First-principles data

Ti4Mo (I4/m) / DFT-r2SCAN / cell length a 7.247 Å / c lattice constant 3.205 Å / theoretical density 5.670 g/cc / average nearest-neighbor distance 2.664 Å / shortest Mo–neighbor distance in the first coordination shell 2.664 Å / longest Mo bond length in the first coordination shell 2.664 Å
Zr4Fe2Pt2SbAs3 (C2), -3% biaxial strain in the (100) plane / DFT-r2SCAN / cell length a 13.65 Å / b lattice parameter 5.911 Å / c lattice constant 5.929 Å / theoretical density 9.327 g/cc / average nearest-neighbor distance 2.539 Å / shortest As–neighbor distance in the first coordination shell 2.522 Å
ordered GaSe0.5S0.5 (Cm) / HSE06+D3 / cell length a 9.941 Å / b lattice parameter 3.695 Å / c lattice constant 5.591 Å / theoretical density 4.209 g/cc / average nearest-neighbor distance 2.382 Å / β (conventional cell) 105.8 °
NaLaIn2I6 (R3) / DFT-PBEsol / cell length a 8.391 Å / c lattice constant 21.18 Å / theoretical density 4.447 g/cc / average nearest-neighbor distance 3.190 Å
lanthanum zirconium oxide pyrochlore / DFT-HSE06 / cell length a 10.78 Å / theoretical density 6.063 g/cc / average nearest-neighbor distance 2.163 Å; vs experiment: a = 10.786 Å (pyrochlore, single crystal, X-ray diffraction), density = 6.0941 g/cm³ (pyrochlore, ceramic, theoretical density from XRD cell, X-ray lattice parameter)
PdNiSn4 (P4/mmm), +2.25% uniaxial strain along [001] / DFT-r2SCAN / cell length a 4.444 Å / c lattice constant 6.570 Å / theoretical density 8.190 g/cc / average nearest-neighbor distance 2.738 Å / shortest Sn–neighbor distance in the first coordination shell 2.725 Å / longest Sn bond length in the first coordination shell 3.417 Å
ordered ZnS0.5Se0.5 (Pm) / DFT-r2SCAN / cell length a 6.767 Å / b lattice parameter 3.902 Å / c lattice constant 12.79 Å / theoretical density 4.756 g/cc / average nearest-neighbor distance 2.363 Å / β (conventional cell) 90.01 °
FeCo3Si2 (C2/m) / DFT-PBEsol / cell length a 6.619 Å / b lattice parameter 3.937 Å / c lattice constant 4.859 Å / theoretical density 7.585 g/cc / average nearest-neighbor distance 2.307 Å / β (conventional cell) 92.98 °
Al3B3Sb4As2 (P3m1), -0.8% biaxial strain in the (0001) plane / DFT-r2SCAN / cell length a 3.891 Å / c lattice constant 19.73 Å / theoretical density 4.817 g/cc / average nearest-neighbor distance 2.336 Å / shortest Al–neighbor distance in the first coordination shell 2.417 Å / longest Al bond length in the first coordination shell 2.669 Å
C32H30O8S2 (P-1) / rVV10 / cell length a 5.021 Å / b lattice parameter 10.40 Å / c lattice constant 13.40 Å / theoretical density 1.474 g/cc / average nearest-neighbor distance 1.164 Å / shortest C–neighbor distance in the first coordination shell 1.087 Å; vs experiment: a = 5.055, b = 10.551, c = 13.479 Å (single crystal, 100 K, single-crystal X-ray diffraction, on the paper's own axes)
discandium trisulfide (Fddd) / DFT-r2SCAN / cell length a 7.421 Å / b lattice parameter 10.43 Å / c lattice constant 22.14 Å / theoretical density 2.886 g/cc / average nearest-neighbor distance 2.564 Å; vs experiment: density = 2.96 g/cm³ (orthorhombic, powder, x-ray diffraction)
NbRu4Al3 (P4/mmm) / DFT-r2SCAN / cell length a 4.285 Å / c lattice constant 6.057 Å / theoretical density 8.631 g/cc / average nearest-neighbor distance 2.613 Å
diantimony tritelluride (P-3m1) / HSE06+D3 / cell length a 4.242 Å / c lattice constant 10.58 Å / theoretical density 6.308 g/cc / average nearest-neighbor distance 3.009 Å / shortest Te–neighbor distance in the first coordination shell 2.975 Å / longest Te bond length in the first coordination shell 3.146 Å; vs experiment: Sb2Te3 (rhombohedral, R-3m): density = 6.5 g/cm³
platinic oxide (Pa-3), +2.4% biaxial strain in the (111) plane / DFT-r2SCAN / cell length a 4.987 Å / theoretical density 12.18 g/cc / average nearest-neighbor distance 2.025 Å / shortest O–neighbor distance in the first coordination shell 2.015 Å / longest O bond length in the first coordination shell 2.063 Å / strain perpendicular to the (111) plane -1.561 %; vs experiment: unstrained PtO2 (phase not stated): density = 10200 kg/m³ (298 K)
Sr10N4SeS3 (P1), -2% biaxial strain in the (010) plane / DFT-HSE06 / cell length a 7.274 Å / b lattice parameter 7.462 Å / c lattice constant 9.275 Å / theoretical density 4.143 g/cc / average nearest-neighbor distance 2.622 Å / shortest S–neighbor distance in the first coordination shell 2.929 Å
C5FeO5 (C2/c), +1% biaxial strain in the (001) plane / HSE06+D3 / cell length a 11.85 Å / b lattice parameter 6.812 Å / c lattice constant 9.223 Å / theoretical density 1.841 g/cc / average nearest-neighbor distance 1.203 Å / shortest Fe–neighbor distance in the first coordination shell 1.783 Å; vs experiment: C5FeO5 (C2/c): a = 11.71, b = 6.8, c = 9.28 Å (X-ray diffraction, on the paper's own axes)
Mg2SiO4 (P-3m1), -2.25% uniaxial strain along [1-100] / DFT-r2SCAN / cell length a 5.840 Å / c lattice constant 4.786 Å / theoretical density 3.255 g/cc / average nearest-neighbor distance 1.760 Å / shortest O–neighbor distance in the first coordination shell 1.615 Å / longest O bond length in the first coordination shell 1.655 Å; vs experiment: unstrained Mg2SiO4 (forsterite, Pnma): density = 3.2 g/cm³
In3Ga4Sb3As4 (R3m), -2% biaxial strain in the (10-10) plane / DFT-r2SCAN / cell length a 4.311 Å / c lattice constant 72.20 Å / theoretical density 5.624 g/cc / average nearest-neighbor distance 2.541 Å / shortest As–neighbor distance in the first coordination shell 2.427 Å / longest As bond length in the first coordination shell 2.625 Å
ordered Ti5Ta0.5Nb0.5 (C2/m), +2.4% biaxial strain in the (001) plane / DFT-r2SCAN / cell length a 8.364 Å / b lattice parameter 8.385 Å / c lattice constant 6.370 Å / theoretical density 5.923 g/cc / average nearest-neighbor distance 2.879 Å / shortest Ta–neighbor distance in the first coordination shell 2.901 Å
C2H5N11O2 (P-1), at 3 GPa / HSE06+D3 / cell length a 6.807 Å / b lattice parameter 7.014 Å / c lattice constant 8.425 Å / theoretical density 1.945 g/cc / average nearest-neighbor distance 1.188 Å / shortest N–neighbor distance in the first coordination shell 1.027 Å; vs experiment: C2H5N11O2 (P-1): a = 7.108, b = 7.304, c = 8.78 Å (single crystal, 153 K, single-crystal X-ray diffraction, on the paper's own axes)
stannite Cu2MnSnS4 (I-42m), -0.5% uniaxial strain along [001] / DFT-PBEsol / cell length a 5.429 Å / c lattice constant 10.63 Å / theoretical density 4.547 g/cc / average nearest-neighbor distance 2.305 Å / shortest Cu–neighbor distance in the first coordination shell 2.274 Å / longest Cu bond length in the first coordination shell 2.274 Å; vs experiment: unstrained Cu2MnSnS4 (tetragonal, I-42m): density = 4.38 g/cm³; unstrained Cu2MnSnS4 (I-42m): a = 5.517, c = 10.806 Å (single crystal, 300 K, single-crystal neutron diffraction)
NaTaI6 (C2/m) / HSE06+D3 / cell length a 7.581 Å / b lattice parameter 12.46 Å / c lattice constant 7.324 Å / theoretical density 4.916 g/cc / average nearest-neighbor distance 2.786 Å / β (conventional cell) 109.5 °
Ta2Mn3Al (Cmmm), -1.2% biaxial strain in the (001) plane / DFT-PBEsol / cell length a 4.140 Å / b lattice parameter 12.48 Å / c lattice constant 3.061 Å / theoretical density 11.63 g/cc / average nearest-neighbor distance 2.551 Å / shortest Al–neighbor distance in the first coordination shell 2.574 Å
PdNi (Cmcm), no spin / DFT-r2SCAN / cell length a 2.635 Å / b lattice parameter 9.732 Å / c lattice constant 4.013 Å / theoretical density 10.66 g/cc / average nearest-neighbor distance 2.472 Å